Calculated properties

crystal & symmetry & method & a [angstrom] & c-axis lattice parameter [angstrom] & theoretical density [g/cc] & mean nearest-neighbor separation [angstrom] & expt. \\
\hline
PbGeTeO$_6$ & P312, trigonal & r²SCAN & 5.102 & 5.481 & 6.767 & 1.982 & a = 5.089, c = 5.449 Å (powder, X-ray diffraction) \\